Pu2P3N7 in P21212, No. 18 by r²SCAN → V/N 12.0 A^3/atom
C8H8O2S2 in P-1 by r2SCAN+rVV10 → S 3p electron count per atom (filled states) 3.7, DOS-weighted average of E − E_VBM over occupied S 3p states -2.95 eV
BiMgRuO6 in P-31c, No. 163 by r²SCAN → electron density-of-states effective mass 3.0 m_0, CB effective density of states at 300 K 1.3e+20 cm^-3, separation between the lowest conduction band and the next one of the same spin 0.00 eV, hole eff. mass 2.4 m_0, DOS effective mass m*_DOS (holes) 3.2 m_0, effective density of states in the valence band at 300 K 1.4e+20 cm^-3
CaAgZn in Pnma, No. 62 by r²SCAN → mean atoms-in-molecules (AIM) basin volume for Ca 14.9 Å3, mean atoms-in-molecules (AIM) basin volume for Ag 28.5 Å3, mean atoms-in-molecules (AIM) basin volume for Zn 21.9 Å3
NaZn2AlTe4 in I-42m, No. 121 by r2SCAN+rVV10 → electron density-of-states effective mass 0.16 m_0, CB effective density of states at 300 K 1.7e+18 cm^-3, ΔE to next CB 0.91 eV, hole eff. mass 0.75 m_0, DOS effective mass m*_DOS (holes) 0.95 m_0, effective density of states in the valence band at 300 K 2.3e+19 cm^-3
C5H6ClN3 in P21/c, No. 14 by r2SCAN+rVV10 → Cl 3p electron count per atom (filled states) 5.1, DOS-weighted average of E − E_VBM over occupied Cl 3p states -3.77 eV
Sr3CoRhO6 in C2/c, No. 15 by r2SCAN+U → magnetization M 0.36 μB per atom
CeIrAl in Pnma, No. 62 by r²SCAN → mean atoms-in-molecules (AIM) basin volume for Ce 19.3 Å3, mean atoms-in-molecules (AIM) basin volume for Ir 30.8 Å3, mean atoms-in-molecules (AIM) basin volume for Al 9.0 Å3
K2B6H6 in Fm-3m by r²SCAN → elastic modulus c11 28.0 GPa, elastic modulus c12 13.0 GPa, elastic modulus c44 10.5 GPa
LaAuAl in Pnma, No. 62 by r²SCAN (remark: metallic, and in good metals electrons carry most of the heat) → B/G ratio 2.94, longitudinal elastic wave velocity (v_l) 3.37 km/s, transverse speed of sound 1.63 km/s, average acoustic velocity 1.83 km/s, Debye temperature (Θ_D) 192 K, lower limit of lattice thermal conductivity 0.45 W/(m·K)
FeSi2 in Cmce, No. 64 by r²SCAN → B/G ratio 1.34, longitudinal elastic wave velocity (v_l) 8.81 km/s, transverse speed of sound 5.39 km/s, average acoustic velocity 5.95 km/s, Debye temperature (Θ_D) 769 K, lower limit of lattice thermal conductivity 2.1 W/(m·K) [experiment: mean speed of sound 5.663 km/s (average sound velocity), Debye temperature 613 K (calorimetric)]
Cr3NiN in P21/m, No. 11 by r²SCAN → V/N 11.2 A^3/atom